First-principles data

We ran r²SCAN-L on K3Nb2AsSe11 (Cc) and found that its energy of formation is -0.83 eV per atom.

When orthorhombic lanthanum scandate (Pnma) is calculated with revPBE+D3, the calculated band gap is 3.99 eV. In experiments on LaScO3 (Pnma), the band gap is 6.0 eV (onset of optical conductivity).

We ran AM05 on manganese bismuth telluride (R-3m) and found that its volume is 31.2 Å³ per atom. Measurements on it find a volume of 31.69 Å³/atom (diffraction).

We ran B3LYP on rhombohedral bismuth telluride (remark: it relaxed far from the starting structure; without LO-TO splitting) and found that its top optical phonon is 141 cm⁻¹. Measurements on Bi2Te3 (R-3m) find a highest zone-centre phonon of 137.6 cm⁻¹ (4 K, Raman scattering).

When O3-LiO<sub>2</sub>V is calculated with PBE (remark: in its own antiferromagnetic order), the net moment is 0.00 μB per atom.

We ran r2SCAN on hexagonal Laves phase GdRu<sub>2</sub> and found that its spin moment of Gd is 7.19 μB and its spin moment of Ru is 0.70 μB.

We ran PBE+D3 on gadolinium aluminate perovskite (Pnma) and found that its energy of formation is -3.37 eV per atom. Experimentally, it has a formation enthalpy of -1785 kJ/mol (perovskite, 298 K).

When Ba<sub>2</sub>InTe<sub>5</sub>Y (Cmc2<sub>1</sub>) is calculated with BLYP, the lattice constant a is 4.664 Å, the lattice constant b is 21.176 Å and the lattice constant c is 14.750 Å. As measured, it has a = 4.514, b = 20.087, c = 14.093 Å (153 K, diffraction, on the paper's own axes).

We ran r²SCANh on chalcopyrite CuGaS2 (I-42d) (on the r2SCAN structure) and found that its calculated band gap is 1.98 eV. As measured, it has a band gap of 2.5 eV (chalcopyrite).

When o-silicon phosphide is calculated with vdW-DF3-opt2, the calculated least direct gap is 1.27 eV. As measured, it has a band gap of 1.71 eV.

When ScNi (Pm-3m) is calculated with r²SCAN+D4, the volume is 15.4 Å³ per atom. Measurements on it find a volume of 15.94 Å³/atom (diffraction).

We ran vdW-DF3-opt2 on Li2Pt3B (P4332) and found that its volume is 13.1 Å³ per atom. In experiments on Li2Pt3B (P4332), the volume is 12.84 Å³/atom (diffraction).

When LaPO4 (P21/c) (on the r2SCAN structure) is calculated with CAM-B3LYP, the calculated least direct gap is 11.00 eV. In the lab, LaPO4 (P21/c) shows a band gap of 8.7 eV.

When rhombohedral cesium germanium chloride (R3m) is calculated with PBE0, the calculated least direct gap is 3.82 eV.

When demicheleite-(I) (bismuth sulfoiodide) is calculated with r²SCAN0, the energy of formation is -0.47 eV per atom. In experiments on it, the formation enthalpy is -116.3 kJ/mol (powder, 298 K, decomposition pressure measurements).

When pyrite-type osmium ditelluride (geometry: r2SCAN) is calculated with HSE06 with spin-orbit coupling, the calculated least direct gap is 0.33 eV.

We ran SCAN on 3C-gallium phosphide and found that its isotropic shear modulus is 55.8 GPa, its isotropic Young's modulus is 139 GPa, its isotropic Poisson's ratio is 0.243, its elastic constant C11 is 145 GPa, its elastic constant C12 is 62.4 GPa and its elastic constant C13 is 62.4 GPa. As measured, it has a shear modulus of 56 GPa (polycrystal, 298 K), a Young's modulus of 140 GPa, a Poisson's ratio of 0.305 (298 K), a C11 of 140.5 GPa (cubic) and a C12 of 62.53 GPa (zincblende, single crystal, 300 K, n-type, 1-8e16 cm-3).

We ran BEEF-vdW on Au<sub>2</sub>Nb (P6/mmm) and found that its energy of formation is -0.06 eV per atom.

We ran r²SCAN+D4 on ReB4 (P63/mmc) and found that its lattice constant a is 2.921 Å and its lattice constant c is 10.764 Å. As measured, ReB4 (P63/mmc) has a = 2.93, c = 10.815 Å (hexagonal, puckered boron layers linked by B2 dumbbells, 300 K, synchrotron powder XRD).

When Pt (Fm-3m) is calculated with HSE06+D3, the lattice constant a is 3.883 Å. In the lab, it shows a = 3.923 Å (cubic, 300 K).

When tetragonal spinel manganese(II,III) oxide is calculated with vdW-DF2, the lattice constant a is 5.860 Å and the lattice constant c is 9.708 Å. Experimentally, it has a = 5.762, c = 9.439 Å (tetragonal).

When wolframite nickel tungstate is calculated with r2SCAN, the volume is 10.6 Å³ per atom. Measurements on NiWO4 (P2/c) find a volume of 10.65 Å³/atom (diffraction).

When cubic antimony trioxide is calculated with HSE06+D3, the calculated least direct gap is 4.27 eV. Measurements on Sb2O3 (orthorhombic, Pccn) find an optical gap of 3.3 eV.

We ran HSEsol on cubic scandium oxide (Ia-3) and found that its static permittivity is 14.0. In experiments on Sc2O3 (Ia-3), the static permittivity is 14.

We ran vdW-DF-cx on rock-salt hafnium nitride (Fm-3m) and found that its volume is 11.5 Å³ per atom. Measurements on HfN (Fm-3m) find a volume of 11.53 Å³/atom (diffraction).

When barium magnesium fluoride (Cmc2<sub>1</sub>) is calculated with BEEF-vdW, the isotropic shear modulus is 27.6 GPa, the isotropic Young's modulus is 70.9 GPa, the isotropic Poisson's ratio is 0.286, the elastic constant C11 is 116 GPa, the elastic constant C12 is 29.9 GPa and the elastic constant C13 is 57.4 GPa. In experiments on it, the shear modulus is 33.18 GPa (orthorhombic, 293 K, Hill average of single-crystal constants, ultrasonic pulse) and the Poisson's ratio is 0.269 (orthorhombic, 293 K, Hill average of measured single-crystal constants, ultrasonic pulse).

When langasite-type STGS is calculated with HSEsol, the volume is 12.9 Å³ per atom. When it is measured, the volume is 13.15 Å³/atom (diffraction).

We ran rVV10 on CeIn<sub>5</sub>Rh (P4/mmm) and found that its net moment is 0.14 μB per atom.

When Li2SiO3 (Cmc21) is calculated with r2SCAN, the cohesive energy is 5.44 eV per atom.

When rock-salt rubidium iodide is calculated with PET-MAD (a learned potential that was trained on r²SCAN), at its own relaxed structure and not DFT's, the energy of formation is -1.74 eV per atom. As measured, it has a formation enthalpy of -333.9 kJ/mol (B1, 298.15 K).

We ran rev-vdW-DF2 on Fe<sub>2</sub>Ge<sub>3</sub> (P-4c2) and found that its volume is 13.6 Å³ per atom.

When B2 cesium chloride is calculated with HSE06+D3, the calculated band gap is 6.64 eV. When it is measured, the band gap is 8.2 eV.